DFT results

## lithium silver titanium selenide (LiAg3TiSe4) in P-43m, cubic
PBEsol+U results
volume: 24.8 Å³/atom

## CaMg2Cu2 intermetallic in I4/mmm, tetragonal
PBEsol results
volume: 20.1 Å³/atom

## indium gallium antimonide (In2GaSb3) in I-4m2, tetragonal
PET-OMAD-S (machine-learned potential) results
volume: 32.5 Å³/atom

## TiCoAl intermetallic in I4mm, tetragonal, uniaxially strained by -1.5% along [001]
PBEsol results
volume: 13.2 Å³/atom

## cesium silver telluride (Cs3AgTe) in P63/m, hexagonal, uniaxially strained by -1% along [0001]
SevenNet-0 (machine-learned potential) results
volume: 50.2 Å³/atom

## ordered MgTe0.75S0.25 in Cm, monoclinic
PBEsol results
volume: 30.3 Å³/atom

## SnSTe in C2/m, monoclinic, under biaxial strain of +0.8% in the (100) plane
LDA results
volume: 27.0 Å³/atom

## YLu3Zn2In2 intermetallic in I4mm, tetragonal
PBEsol results
volume: 22.4 Å³/atom

## MgCd3O4 in P-43m, +0.75% uniaxial strain along [110]
HSE06 results
volume: 15.1 Å³/atom

## Sc4BiSb3Se4 in I4mm, tetragonal
HISS results
volume: 24.3 Å³/atom

## CuCrO2 in Cmcm, -1.5% uniaxial strain along [100]
PBEsol results
volume: 10.4 Å³/atom
expt.: unstrained CuCrO2 (R-3m): volume 10.91 Å³/atom (diffraction)

## hafnium monosilicide in Cmcm, orthorhombic
HSE06 results
volume: 16.9 Å³/atom
expt.: HfSi (Pnma): volume 16.97 Å³/atom (diffraction)

## AuCu intermetallic in P-6m2, hexagonal
vdW-DF2 results
volume: 17.3 Å³/atom
expt.: AuCu (P4/mmm): volume 14.39 Å³/atom (diffraction)

## PtCuGa intermetallic in P63/mmc, hexagonal
r2SCAN results
volume: 13.6 Å³/atom

## Ba2SiGeO6 in Fm-3m, cubic
MACE-MPA-0 (machine-learned potential) results
volume: 12.0 Å³/atom

## Ni3Sn-type lanthanum trialuminide
r2SCAN results
volume: 22.5 Å³/atom